Simulation summary

[DFT-r2SCAN] Zn28PdO30 in P31m: volume = 12 Å³/atom
[DFT-HSE06] Sn2Nb2O7 in C2/c: net magnetic moment = 0.0 μB/atom
[DFT-r2SCAN] tetrahedrite-type Cu12Sb4Se13: density = 5.98 g/cm³, energy above competing phases = 17 meV/atom, cohesive energy = 3.30 eV/atom, states at Fermi level = 0.63 per eV per atom
[r2SCAN+rVV10] Li2HgGeSe4 in Pna2_1, elements: metals: energy of the cheapest swap of two unlike atoms = 0.15 eV
[DFT-r2SCAN] CsPt5Ga8 in P4/mmm: shear modulus = 14 GPa, Young's modulus = 39 GPa
[DFT-r2SCAN] LiSbO3 (lithium antimonate) in Pnna: shear modulus = 71 GPa, Young's modulus = 176 GPa
[DFT-r2SCAN] Ti3Ge2C2 in R-3m: volume = 13 Å³/atom
[vdW-DF-cx] HfTe3 in P21/m: density = 8.32 g/cm³, energy above competing phases = -15 meV/atom, states at Fermi level = 0.33 per eV per atom
[r2SCAN+rVV10] (211) CsCl-type LuPd surface: surface energy = 1.6 J/m2
[DFT-r2SCAN] (021) Zn19Hf20N40 surface in Cm: surface energy = 1.5 J/m2
[DFT-r2SCAN] Nb2CoSi2 in Immm: mean energy of a set of vacancies = 2.34 eV
[r2SCAN+rVV10] GdSb8(BF4)7F36 in Pm (remark: the magnetic order is undecided): net magnetic moment = 0.1 μB/atom
[r2SCAN+rVV10] InAs (indium arsenide) in P4_2/mnm: volume = 30 Å³/atom; vs measured: InAs (F-43m): volume = 27.79 Å³/atom (diffraction)
[DFT-r2SCAN] CsCl-type LaMg: density = 4.31 g/cm³, energy above competing phases = -6 meV/atom, cohesive energy = 2.95 eV/atom, states at Fermi level = 1.06 per eV per atom
[r2SCAN+rVV10] W2MoSe3S3 in Cmc2_1, neutral vacancy on the W sublattice (V_W): change of the net moment by a vacancy = 0.00 μB
[HSEsol] Cu12Cd6ThGe5Te24 in C2: volume = 29 Å³/atom